{"compound": "In3NAs2", "space_group": "Imm2", "method": "r²SCAN", "density [g/cm³]": 5.999, "mean distance to the nearest neighbour [Å]": 2.338, "lattice constant a [Å]": 4.045, "lattice constant b [Å]": 12.26, "lattice constant c [Å]": 5.673, "mean distance from the N site to its 4 nearest neighbours [Å]": 2.235}
{"compound": "Pd9HfPb2", "space_group": "P-3m1", "method": "r²SCAN", "volume [Å³ per atom]": 16.6}
{"compound": "palladium diselenide (PdSe2)", "space_group": "#14", "system": "biaxially strained by -1% in the (010) plane", "experimental value": "unstrained PdSe2 (distorted pyrite-type orthorhombic, Pbca): band gap 0.4 eV", "method": "rVV10", "calculated band gap [eV]": 0.00}
{"compound": "Mn3Mg3Se2Te4", "space_group": "#8", "method": "SevenNet-l3i5 (machine-learned potential)", "remark": "without LO-TO splitting", "highest zone-center phonon frequency [cm⁻¹]": 238}
{"compound": "Ba4NiSbO8", "space_group": "#65", "method": "r²SCAN", "net magnetic moment [μB per atom]": 0.07}
{"compound": "C10H6N4O4", "space_group": "#69", "method": "HSE06+D3(BJ)", "calculated smallest direct gap [eV]": 2.997, "hole mass (harmonic mean over directions) [m_e]": 1.743}
{"compound": "Mg3FeO4", "space_group": "#65", "method": "HSE06", "remark": "not the ground state", "density [g/cm³]": 4.208, "mean distance to the nearest neighbour [Å]": 2.098, "lattice constant a [Å]": 5.953, "lattice constant b [Å]": 8.532, "lattice constant c [Å]": 2.995, "mean distance from the Fe site to its 6 nearest neighbours [Å]": 2.145}
{"compound": "Ca2Zn4S5Te", "space_group": "#143", "method": "GW (G0W0 from r²SCAN)", "calculated smallest direct gap [eV]": 3.349}
{"compound": "L10 iron platinum", "system": "sheared by +3% between the [110] and [001] axes", "experimental value": "FePt (P4/mmm): ordered moment 2.8 μB (for Fe, by neutron diffraction, on a bulk sample)", "method": "GGA-PBEsol", "density of states within about 0.2 eV of the Fermi level [states/eV per atom]": 0.638, "mean Fermi velocity [10⁵ m/s]": 5.068, "spin polarisation near the Fermi level [%]": -36.07, "largest spin moment on one atom [μB]": 2.819, "energy relative to the unstrained cell [meV/atom]": 4.776, "shear stress [GPa]": 3.864}
{"compound": "KNaLiAg3P2", "space_group": "#160", "system": "lattice fixed to that of KNaLiAu3P2", "method": "r²SCAN", "mean distance to the nearest neighbour [Å]": 2.603, "mean distance from the Ag site to its 2 nearest neighbours [Å]": 2.426}
{"compound": "Co2CuAl4", "space_group": "#12", "method": "r²SCAN+rVV10", "remark": "doubtful: it includes the strain energy of another functional's geometry", "formation energy [eV per atom]": -0.11}
{"compound": "SnPbMg2Se2Te2", "space_group": "#156", "system": "(0001) plane strained biaxially by -3%, remaining dimensions unchanged", "method": "HSE06+BSE", "median energy of the optical transitions [eV]": 3.838}
{"compound": "TaVCo", "space_group": "#125", "method": "GGA-PBEsol", "elastic constant C33 [GPa]": 377.1, "elastic constant C44 [GPa]": 66.45, "Poisson's ratio (Hill average)": 0.355, "longitudinal speed of sound in a polycrystal [km/s]": 5.289, "transverse speed of sound in a polycrystal [km/s]": 2.505, "elastic Debye temperature [K]": 350.4}
{"compound": "WMo2Co", "space_group": "R-3m", "method": "EAM (force field)", "remark": "doubtful: it relaxed to a cell whose proportions differ from the given one's by over 8%; without LO-TO splitting", "highest zone-center phonon frequency [cm⁻¹]": 230}
{"compound": "Fe4CoAl2", "space_group": "#166", "system": "under 2 GPa", "method": "MACE-MPA-0 (machine-learned potential)", "volume [Å³ per atom]": 11.8}
{"compound": "Ga2AlB2P5", "space_group": "#160", "system": "+2% [0001] uniaxial strain", "method": "PET-OMAD-S (machine-learned potential)", "energy relative to the unstrained cell [meV/atom]": 4.351, "uniaxial stress, positive in tension [GPa]": 4.156}